Simulation summary

When CdSnO3 (space group C2/m) (-3.6% biaxial strain in the (001) plane) is calculated with PBEsol, the electron band mass is 0.12 m_e.
When MgSnSeTe (space group P4/mmm) (+1.5% uniaxial strain along [110]) is calculated with LDA, the E_strained − E_unstrained is 1.849 meV atom⁻¹ and the σ (uniaxial, tension positive) is 1.539 GPa.
When LaB12Pb (space group P4/mmm) (-2% biaxial strain in the (001) plane) is calculated with PBEsol, the D(E) averaged from about 0.4 eV below to about 0.4 eV above E_F is 0.088 states/eV per atom, the E_strained − E_unstrained is 12.86 meV atom⁻¹ and the avg. in-plane stress (+ = tension) is -10.24 GPa.
When Pb2HfSnO6 (space group #25) (biaxially strained by -2% in the (010) plane) is calculated with r2SCAN, the longest Hf bond length in the first coordination shell is 2.124 angstrom and the ε_zz (z normal to the (010) plane) is 1.518 %.
When KBiHf2O6 (space group #25) is calculated with r2SCAN (remark: doubtful), the directionally averaged hole effective mass (harmonic mean) is 1.712 m_e.
When GeC2O6 (space group #21) is calculated with SevenNet-0 (machine-learned potential) (remark: without LO-TO splitting), the highest Γ-point phonon frequency is 1127 cm⁻¹.
We ran HSE06 on Hf2ZrTiO8 (space group #25) (pressurized to 5 GPa) and found that its calculated smallest valence-to-conduction band gap at the same k-point is 3.848 eV.
When a sheet of Mo3S5Te is calculated with PBE, the calculated energy gap is 1.6 eV.
We ran HSE06@PBE on GaAl3O6 (space group #148) and found that its calculated smallest valence-to-conduction band gap at the same k-point is 6.585 eV. Measurements on GaAl3O6 (alloy, R-3c) find a band gap of 7.88 eV (film, XPS energy-loss onset).
When HfTeF2 (space group #123) (biaxially strained by -2% in the (001) plane) is calculated with PET-MAD-S 1.6 (machine-learned potential) (remark: without LO-TO splitting), the highest Γ-point phonon frequency is 480 cm⁻¹.
We ran PET-OMat-S (machine-learned potential) on TaVC2 (space group #156) and found that its lowest q = 0 optical phonon frequency ν_opt (minus sign if imaginary) is 57.06 cm⁻¹.
When Ge2Si3C5 (space group #156) (biaxially strained by -3% in the (0001) plane) is calculated with PET-OMat-S (machine-learned potential), the E_strained − E_unstrained is 34.22 meV atom⁻¹ and the avg. in-plane stress (+ = tension) is -17.52 GPa.
When K6TaNbO16 (space group #5) is calculated with SevenNet-l3i5 (machine-learned potential), the lowest q = 0 optical phonon frequency ν_opt (minus sign if imaginary) is 41.75 cm⁻¹.
When CaB2PtO6 (space group R-3) (+1.5% biaxial strain in the (10-10) plane, other dimensions held) is calculated with PW91 (remark: doubtful), the directionally averaged hole effective mass (harmonic mean) is 2.206 m_e.
When Nb2WVO8 (space group #35) is calculated with SevenNet-l3i5 (machine-learned potential), the Voigt–Reuss–Hill shear modulus is 64.57 GPa, the Hill Young's modulus E_H is 172.6 GPa, the ν (Hill average) is 0.336, the aggregate compressional wave velocity V_P is 6.483 km s⁻¹, the speed of sound (shear waves, polycrystal) is 3.220 km s⁻¹ and the elastic Debye temperature θ_D is 467.5 K.
When caesium hexafluorohafnate (space group #225) (pressurized to 5 GPa) is calculated with PBE, the volume is 19 Å3/atom. Experiment gives Cs2HfF6 (P-3m1) at ambient pressure a volume of 19.65 Å³/atom (diffraction).